We ran r2SCAN on the (310) facet of skutterudite IrAs3 (top layer As, then 2 Ir, from the bulk band edges) and found that its electron affinity is 3.99 eV. We ran r2SCAN on the (001) surface of LiLa2IrO6 in P21/c (ending in 2 O over LiIr, from the bulk band edges) and found that its electron affinity is 5.62 eV. We ran HSE06 on the (110) facet of ordered Mg0.75Zn0.25Se in P-43m (top layer Mg2Se2, then MgZnSe2, from the bulk band edges) and found that its electron affinity is 3.39 eV. We ran r2SCAN on the (110) facet of LaSi2P6 in Cmc2_1 (top layer P, then 2 P, from the bulk band edges) and found that its electron affinity is 4.00 eV. We ran r2SCAN on the (010) facet of Ga2GeO4 in Ama2 (top layer Ge, then 2 O, from the bulk band edges) and found that its electron affinity is 2.89 eV. When the (001) surface of β-Li2TiO3 in C2/c (ending in half a plane of Li over 3 O, from the bulk band edges) is calculated with r2SCAN, the electron affinity is 0.74 eV. When the (011) facet of AuP10 in P-1 (top layer P, then 3 P, from the bulk band edges) is calculated with HSE06, the electron affinity is 3.73 eV. We ran HSE06 on the (001) facet of VNbO5 in P4/nmm (top layer O, then Nb and 4 O, from the bulk band edges) and found that its electron affinity is 6.61 eV. We ran r2SCAN on the (103) facet of In2CuAgS4 in I-42m (top layer a half-occupied layer of Ag, then S, from the bulk band edges) and found that its electron affinity is 5.00 eV. We ran HSE06 on the (001) facet of ZnMgCuF6 in P4_2nm (top layer CuF2, then MgF2, from the bulk band edges) and found that its electron affinity is 3.22 eV. When the (111) facet of GdLa7O12 in I2_12_12_1 (top layer 3 O, then 3 O and 3 O, from the bulk band edges) is calculated with r2SCAN, the electron affinity is 1.44 eV. Experimentally, the (100) surface of SnS (Pnma) has an electron affinity of 3.78 eV (orthorhombic (GeS-type, Pnma), (100) face, photoemission plus optical absorption). We ran r2SCAN+rVV10 on the (100) facet of α-SnS in Pnma (top layer Sn, then S, from the bulk band edges) and found that its electron affinity is 3.60 eV.